DFT results

When zinc-blende gallium(III) arsenide (under 6 GPa pressure) is calculated with DFT (PBE), the atomic volume is 22.2 Å³/atom. Experiment gives GaAs (F-43m) at ambient pressure a volume of 22.59 Å³/atom (diffraction).
We ran DFT (PBE) on AuGa2 in Fm-3m and found that its atomic volume is 20.0 Å³/atom. As measured, it has a volume of 18.57 Å³/atom (diffraction).
We ran DFT-LDA on 2H-silicon carbide (uniaxially strained by -2.4% along [0001]) and found that its atomic volume is 9.9 Å³/atom. Experimentally, unstrained SiC (P63mc) has a volume of 10.34 Å³/atom (diffraction).
When Ni2B in I4/mcm is calculated with AM05, the atomic volume is 8.4 Å³/atom. In the lab, it shows a volume of 8.82 Å³/atom (diffraction).
When nitratine (sodium nitrate) (under 5 GPa pressure) is calculated with MACE-MPA-0 (machine-learned potential), the atomic volume is 11.6 Å³/atom. In experiments on NaNO3 (R-3c) at ambient pressure, the volume is 12.50 Å³/atom (diffraction).
When chalcopyrite copper indium diselenide in I-42d, no. 122 is calculated with PET-OMAD-S (machine-learned potential), the atomic volume is 24.1 Å³/atom. In the lab, it shows a volume of 24.29 Å³/atom (diffraction).
We ran DFT (PBEsol) on CsCl-type LuHg in Pm-3m and found that its atomic volume is 23.2 Å³/atom. Experimentally, it has a volume of 23.46 Å³/atom (diffraction).
When Sr3MgO4 in Pm-3m, no. 221 is calculated with PBE+D3(BJ), the atomic volume is 15.7 Å³/atom.
When gamma-magnesium silver antimonide is calculated with PET-OMAD-S (machine-learned potential), the atomic volume is 22.6 Å³/atom. Experimentally, MgAgSb (I-4c2) has a volume of 22.27 Å³/atom (diffraction).
We ran PET-MAD-S 1.6+D3(BJ) (machine-learned potential) on CdZnS2 in P-4m2, no. 115 (under 0.5 GPa pressure) and found that its atomic volume is 21.8 Å³/atom.
When AlWC2 in P-6m2, no. 187 is calculated with PET-OMat-S (machine-learned potential), the atomic volume is 11.7 Å³/atom.
We ran DFT (PBE) on perovskite potassium trifluorozincate and found that its atomic volume is 14.0 Å³/atom. Experimentally, it has a volume of 13.29 Å³/atom (diffraction).
When Ta2HfC3 in I4/mmm is calculated with DFT (PBEsol), the atomic volume is 11.3 Å³/atom.
We ran DFT (PBE) on LaNi2P2 in I4/mmm, no. 139 and found that its atomic volume is 15.6 Å³/atom. When it is measured, the volume is 15.47 Å³/atom (diffraction).
When KTaSe3 in Pm-3m, no. 221 is calculated with DFT (PBEsol), the atomic volume is 25.7 Å³/atom.
We ran DFT (PBEsol) on tetragonal PTO in P4mm, no. 99 and found that its atomic volume is 12.7 Å³/atom. In the lab, PbTiO3 (P4mm) shows a volume of 12.63 Å³/atom (diffraction).
We ran DFT (PBE) on SrGa2 (strontium digallide) in P6/mmm, no. 191 and found that its atomic volume is 26.6 Å³/atom.
When ZnTe (zinc telluride) in F-43m, no. 216 (ε_biax = +1% in the (111) plane) is calculated with RPBE, the atomic volume is 31.2 Å³/atom. Experiment gives unstrained ZnTe (F-43m) a volume of 28.22 Å³/atom (diffraction).
We ran DFT (PBE) on zinc-blende indium(III) phosphide (uniaxially strained by +2.4% along [110]) and found that its atomic volume is 26.7 Å³/atom. In the lab, unstrained InP (F-43m) shows a volume of 25.27 Å³/atom (diffraction).
We ran DFT-LDA on B11 TiAg and found that its atomic volume is 16.0 Å³/atom. As measured, TiAg (P4/mmm) has a volume of 17.17 Å³/atom (diffraction).
When TiTaSi2 in P4/mmm, no. 123 is calculated with MACE-MPA-0 (machine-learned potential), the atomic volume is 14.8 Å³/atom.
When CsCl-type CsBr in Pm-3m is calculated with DFT-LDA, the atomic volume is 35.2 Å³/atom.
We ran SevenNet-l3i5 (machine-learned potential) on Ba2N in R-3m (+1% biaxial strain in the (0001) plane) and found that its atomic volume is 36.5 Å³/atom. Measurements on unstrained Ba2N (R-3m) find a volume of 35.03 Å³/atom (293 K, diffraction).
We ran DFT (PBEsol) on Mg6Bi3Sb in Cm, no. 8 and found that its atomic volume is 27.1 Å³/atom.
We ran PBE+SOC on AlSb (aluminum antimonide) in F-43m, no. 216 (under 1 GPa pressure) and found that its atomic volume is 29.7 Å³/atom. Experiment gives AlSb (F-43m) at ambient pressure a volume of 28.86 Å³/atom (diffraction).
When LaAuGe in P63mc, no. 186 is calculated with DFT (PBEsol), the atomic volume is 23.0 Å³/atom. In the lab, it shows a volume of 23.45 Å³/atom (diffraction).
We ran r2SCAN meta-GGA on argutite (germania) (ε_biax = +0.5% in the (001) plane) and found that its atomic volume is 9.5 Å³/atom. Measurements on unstrained GeO2 (P42/mnm) find a volume of 9.22 Å³/atom (diffraction).
When WC-type niobium mononitride in P-6m2, no. 187 (ε_biax = +2% in the (11-20) plane) is calculated with DFT (PBE), the atomic volume is 11.4 Å³/atom. Experiment gives unstrained NbN (P-6m2) a volume of 10.44 Å³/atom (diffraction).
When ZrPtGe in F-43m, no. 216 (uniaxially strained by -1% along [110]) is calculated with DFT (PBEsol), the atomic volume is 19.2 Å³/atom. In experiments on unstrained ZrPtGe (Pnma), the volume is 16.91 Å³/atom (295 K, diffraction).
When SrGaGeH in P3m1, no. 156 (ε_biax = +2% in the (0001) plane) is calculated with vdW-DF-C09, the atomic volume is 19.4 Å³/atom.
We ran PET-OMat-S (machine-learned potential) on WMoGe in P3m1, no. 156 and found that its atomic volume is 16.0 Å³/atom.
We ran GFN1-xTB (tight binding) on rock-salt silver(I) bromide in Fm-3m, no. 225 and found that its atomic volume is 25.1 Å³/atom. Measurements on AgBr (Fm-3m) find a volume of 24.04 Å³/atom (diffraction).